Calculated properties

Cu2 In1 O2 Sc1 Te2 (P4mm) was studied in DFT (LDA), where its near-Fermi-level density of states (DOS, window half-width ≈ 0.2 eV) equals 0.254 states/eV per atom.

Ag1 Mg4 Rh1 (P4/mmm) was studied in SCAN+rVV10, where its near-Fermi-level density of states (DOS, window half-width ≈ 0.2 eV) equals 0.262 states/eV per atom.

Within r²SCAN-L, Hf3 Se2 (I4/mmm) is found to have a near-Fermi-level density of states (DOS, window half-width ≈ 0.2 eV) of 0.307 states/eV per atom.

In1 Mg3 Ni2 Rh2 (Fmmm) was studied in DFT-r2SCAN, where its near-Fermi-level density of states (DOS, window half-width ≈ 0.2 eV) equals 0.221 states/eV per atom.

Within DFT-HSE06, Fe1 La1 Mn1 Si2 (I-4m2) is found to have a near-Fermi-level density of states (DOS, window half-width ≈ 0.2 eV) of 0.314 states/eV per atom, a spin polarization near the Fermi level of -41.03 % and a largest local magnetic moment (spin contribution) of 4.070 Bohr magnetons.

Within mBEEF, Sr2Cd2SiGe (P4mm) is found to have a near-Fermi-level density of states (DOS, window half-width ≈ 0.2 eV) of 0.169 states/eV per atom.

Al3 Cu1 Rh1 (I4mm) (on the lattice of AgCuAl3) was studied in DFT-PBEsol, where its near-Fermi-level density of states (DOS, window half-width ≈ 0.2 eV) equals 0.374 states/eV per atom.

B2 PdCu (Pm-3m) was studied in SCAN+rVV10, where its near-Fermi-level density of states (DOS, window half-width ≈ 0.2 eV) equals 0.928 states/eV per atom and its avg. Fermi velocity vF equals 3.171 10⁵ m/s.

Within DFT-r2SCAN, Mo3 Nb4 Ru1 (Pmmm) is found to have a near-Fermi-level density of states (DOS, window half-width ≈ 0.2 eV) of 0.559 states/eV per atom.

Mo1 Nb1 Se1 Te3 (P3m1) was studied in PBEsol+SOC, where its near-Fermi-level density of states (DOS, window half-width ≈ 0.2 eV) equals 0.611 states/eV per atom.

Within LDA+SOC, Co4 In1 Mn1 Tl2 (Pmmm) is found to have a near-Fermi-level density of states (DOS, window half-width ≈ 0.2 eV) of 0.880 states/eV per atom, a largest local magnetic moment (spin contribution) of 3.054 Bohr magnetons and a maximum absolute local orbital moment of 0.027 Bohr magnetons.

MgHfPtZn (F-43m) (+1.5% biaxial strain in the (001) plane, other dimensions held) was studied in DFT (LDA), where its near-Fermi-level density of states (DOS, window half-width ≈ 0.2 eV) equals 0.444 states/eV per atom, its avg. Fermi velocity vF equals 4.260 10⁵ m/s, its E(ε) − E(0) equals 7.446 meV per atom and its direction-averaged in-plane stress σip (positive for tension) equals 4.587 GPa.

B2 Hf1 Pt2 (I4/mmm) was studied in DFT-r2SCAN, where its near-Fermi-level density of states (DOS, window half-width ≈ 0.2 eV) equals 0.309 states/eV per atom.

C1 Fe1 Mg1 Ni2 (P4/mmm) (-1.5% uniaxial strain along [100]) was studied in PBEsol+SOC, where its near-Fermi-level density of states (DOS, window half-width ≈ 0.2 eV) equals 0.478 states/eV per atom, its largest local magnetic moment (spin contribution) equals 0.374 Bohr magnetons and its maximum absolute local orbital moment equals 0.035 Bohr magnetons.

Within DFT-HSE06, Mo1 Pd1 Ti2 (P4/mmm) is found to have a near-Fermi-level density of states (DOS, window half-width ≈ 0.2 eV) of 0.494 states/eV per atom and an avg. Fermi velocity vF of 4.616 10⁵ m/s.

Within MS2, Ba2 Cd1 Zn1 (Fm-3m) is found to have a near-Fermi-level density of states (DOS, window half-width ≈ 0.2 eV) of 0.757 states/eV per atom and an avg. Fermi velocity vF of 4.894 10⁵ m/s.

Ba2CoSn (R3m) was studied in vdW-DF-cx, where its near-Fermi-level density of states (DOS, window half-width ≈ 0.2 eV) equals 1.177 states/eV per atom, its avg. Fermi velocity vF equals 2.060 10⁵ m/s, its spin polarization near the Fermi level equals -2.86 % and its largest local magnetic moment (spin contribution) equals 0.233 Bohr magnetons.

Al1 Sb1 V6 (Pm-3) was studied in PBEsol+SOC, where its near-Fermi-level density of states (DOS, window half-width ≈ 0.2 eV) equals 1.620 states/eV per atom.

Within HSE12s, TaNbAsP (Pmm2) is found to have a near-Fermi-level density of states (DOS, window half-width ≈ 0.2 eV) of 0.086 states/eV per atom.

Within HISS, Pd4 Ta1 W1 (P4/mmm) is found to have a near-Fermi-level density of states (DOS, window half-width ≈ 0.2 eV) of 0.584 states/eV per atom.

Ag1 Hg1 Mg2 Zn2 (C2/m) (+2.25% biaxial strain in the (001) plane) was studied in BEEF-vdW, where its near-Fermi-level density of states (DOS, window half-width ≈ 0.2 eV) equals 0.313 states/eV per atom and its direction-averaged in-plane stress σip (positive for tension) equals 2.299 GPa.

Within DFT-r2SCAN, Hg1 Ni2 Sc3 (P4/mmm) is found to have a near-Fermi-level density of states (DOS, window half-width ≈ 0.2 eV) of 0.640 states/eV per atom, a VRH shear modulus G of 44.66 GPa, a modulus of elasticity (Hill average) of 117.1 GPa, an elastic modulus C11 of 170.8 GPa, an elastic modulus C12 of 64.22 GPa and an elastic modulus C13 of 80.28 GPa.

Experimentally, Ti (P63/mmc) has a plasma energy of 2.52 eV (Drude fit by eye to infrared optical constants). Within optB86b-vdW, hcp titanium is found to have a near-Fermi-level density of states (DOS, window half-width ≈ 0.2 eV) of 1.148 states/eV per atom, an avg. Fermi velocity vF of 2.674 10⁵ m/s, a directionally averaged bare plasma frequency of 3.891 eV, a ħω_p,ab of 3.845 eV, a ħω_p,c of 3.980 eV and a ρ0λ averaged over transport directions of 11.59 10⁻¹⁶ Ω m².

Within DFT-PBEsol, PbGe5 (Imm2) is found to have a near-Fermi-level density of states (DOS, window half-width ≈ 0.2 eV) of 0.093 states/eV per atom, a VRH shear modulus G of 33.40 GPa, a modulus of elasticity (Hill average) of 83.59 GPa, a Poisson's ratio from the Hill-averaged bulk and shear moduli of 0.252, a polycrystalline longitudinal sound velocity of 4.030 km/s and a transverse acoustic velocity vT in polycrystalline form of 2.322 km/s.